We ran PBEsol+D3(BJ) on the Ga<sub>3</sub>AlP<sub>3</sub>Sb(11-20) surface [R3m, rhombohedral] (slab thickness = 7.9 Å) and found that its electron affinity χ is 4.04 eV.
We ran HSE06 on a nanosheet of AgAuCl<sub>4</sub> and found that its computed widest gap in the density of states around E<sub>F</sub> is 2.168 eV and its computed HOMO-LUMO gap is 2.168 eV.
We ran r²SCAN on Hf3TaMn4 [P4/mmm] and found that its average DOS within approximately ±0.2 eV of the Fermi level is 0.818 states/eV per atom, its degree of spin polarisation around E<sub>F</sub> is -67.93 % and its largest local spin magnetic moment μ<sub>spin</sub> is 1.713 μB.
When a neutral palladium-on-copper antisite defect (PdCu) in Y<sub>4</sub>Pd<sub>3</sub>Cu [Pmm2, orthorhombic] (relative to the pure elements, supercell of 32 atoms) is calculated with HSE06 (remark: doubtful: it includes the strain energy of another functional's geometry), the formation enthalpy is -1.58 eV.
When bismuth replacing arsenic (BiAs) in Ca<sub>2</sub>Rh<sub>2</sub>As [P-1, triclinic] (1-in-6 replacement) is calculated with r²SCAN+D3(BJ) (remark: doubtful: it includes the strain energy of another functional's geometry), the ΔE<sub>sub</sub> is 1.18 eV.
We ran r²SCAN on LaCoB2 [Cc] and found that its formation enthalpy is -0.21 eV atom⁻¹.
When lead replacing barium (PbBa) (site 2 of 3) in Ba<sub>5</sub>Hf<sub>4</sub>S<sub>13</sub> [I4/mmm, tetragonal] (1-in-10 replacement) is calculated with HSE06, the computed widest gap in the density of states around E<sub>F</sub> is 1.392 eV and the computed HOMO-LUMO gap is 1.392 eV.
When the Sr<sub>2</sub>Pd<sub>4</sub>P<sub>3</sub>(100) surface [I-4m2, tetragonal] (slab thickness = 4.2 Å) is calculated with PBEsol, the specific surface energy is 1.24 J/m^2.
We ran r²SCAN+SOC on a neutral tellurium monovacancy (VTe) in PtGeTe [Pca2<sub>1</sub>, orthorhombic] (relative to the pure elements, supercell of 24 atoms) (remark: doubtful: it includes the strain energy of another functional's geometry) and found that its formation enthalpy is 2.17 eV.
When HfTi3O8 [Immm] is calculated with r²SCAN+D3(BJ), the formation enthalpy is -3.44 eV atom⁻¹.
We ran PBEsol on RuRh<sub>2</sub>Ga<sub>3</sub> [P-3m1, trigonal] and found that its average DOS within approximately ±0.4 eV of the Fermi level is 0.270 states/eV per atom.
As measured, undoped Bi2Te2Se (kawazulite, rhombohedral tetradymite-type, R-3m) has a band gap of 0.3 eV (single crystal, 295 K, infrared reflectance with Kramers-Kronig analysis). When iodine replacing tellurium (ITe) in tetradymite-type Bi<sub>2</sub>Te<sub>2</sub>Se [R-3m, rhombohedral] (1-in-14 replacement) is calculated with HSE06+D3(BJ), the computed widest gap in the density of states around E<sub>F</sub> is 0.439 eV and the computed HOMO-LUMO gap is 0.000 eV.